Simulation summary

Calculations on AgI3KNa in Pmm2, orthorhombic with GGA-PBEsol yield a V/N of 38.0 Å³ per atom.
Calculations on AgLaOSe in I41md, tetragonal (at 6 GPa) with PET-MAD-S 1.6+D3(BJ) (machine-learned potential) yield a V/N of 18.6 Å³ per atom.
Calculations on Mg2N4SiSn in I-4, tetragonal (-1.5% biaxial strain in the (100) plane) with GGA-PBE yield a V/N of 12.3 Å³ per atom.
Calculations on Cd3SSe2 in Cm (-1% uniaxial strain along [001]) with GGA-PBEsol yield a V/N of 27.0 Å³ per atom.
Calculations on Ge2InScTe5 in P3m1, trigonal with optB88-vdW yield a V/N of 30.8 Å³ per atom.
Calculations on B3NP2 in Imm2, orthorhombic (+2% biaxial strain in the (100) plane) with PET-OMAD-S (machine-learned potential) yield a V/N of 9.8 Å³ per atom.
Experimentally, unstrained Mn3NNi (Pm-3m) has a volume of 11.74 Å³/atom (diffraction). Calculations on Mn3NNi in Pm-3m, cubic (+0.75% uniaxial strain along [001]) with GGA-PBEsol yield a V/N of 10.4 Å³ per atom.
With GGA-PBE, we obtain for Ba3O9SnTi2 in Amm2, orthorhombic a V/N of 13.6 Å³ per atom.
With PET-OMAD-S (machine-learned potential), we obtain for AlAs3Ga2In3P3 in P31m, trigonal a V/N of 24.1 Å³ per atom.
Experiment gives CdTe (F-43m) a volume of 34.01 Å³/atom (diffraction). With GGA-PBE, we obtain for wurtzite CdTe a V/N of 35.8 Å³ per atom.
With PBE+U, we obtain for Be2DyGd in Pbcm a V/N of 19.4 Å³ per atom.
Calculations on CdO6Sn2Zn in R3, rhombohedral (-1% uniaxial strain along [11-20]) with GGA-PBEsol yield a V/N of 12.1 Å³ per atom.
Calculations on Ag2Au3Pd2Si3 in P2/m, monoclinic with PET-OMat-S (machine-learned potential) yield a V/N of 17.2 Å³ per atom.
Calculations on Al2As2PSb in Cm, monoclinic with GGA-PBE yield a V/N of 25.1 Å³ per atom.
With MACE-MPA-0 (machine-learned potential), we obtain for CaHf2O6Pb in P4/mmm, tetragonal a V/N of 14.1 Å³ per atom.
Calculations on AuBiInNi2 in P3m1, trigonal with SevenNet-0 (machine-learned potential) yield a V/N of 18.9 Å³ per atom.
With GGA-PBEsol, we obtain for AlIn3N2Sb2 in Cmm2, orthorhombic a V/N of 22.1 Å³ per atom.
With GGA-PBEsol, we obtain for MgZn5O6 in P31m a V/N of 11.9 Å³ per atom.
In the lab, unstrained O2Si (C2221) shows a volume of 15.08 Å³/atom (diffraction). With Tersoff (force field), we obtain for orthorhombic tridymite (O2Si) in C2221, orthorhombic (-1.2% uniaxial strain along [100]) a V/N of 15.6 Å³ per atom.
Calculations on Pd3Se5Te in P31m, trigonal with PET-MAD-S 1.6 (machine-learned potential) yield a V/N of 21.4 Å³ per atom.
With GGA-PBE, we obtain for AuO2 in Fd-3m, cubic a V/N of 16.7 Å³ per atom.
Measurements on Re (P63/mmc) at ambient pressure find a volume of 14.71 Å³/atom (diffraction). With PET-OMAD-S (machine-learned potential), we obtain for hexagonal close-packed Re (at 5 GPa) a V/N of 14.3 Å³ per atom.
As measured, AsNb (I41md) has a volume of 17.39 Å³/atom (diffraction). With WC, we obtain for AsNb in P63mc, hexagonal a V/N of 19.9 Å³ per atom.
Calculations on C2Mn5ScSn2 in I4/mmm, tetragonal (+0.75% biaxial strain in the (110) plane) with MACE-MPA-0 (machine-learned potential) yield a V/N of 13.5 Å³ per atom.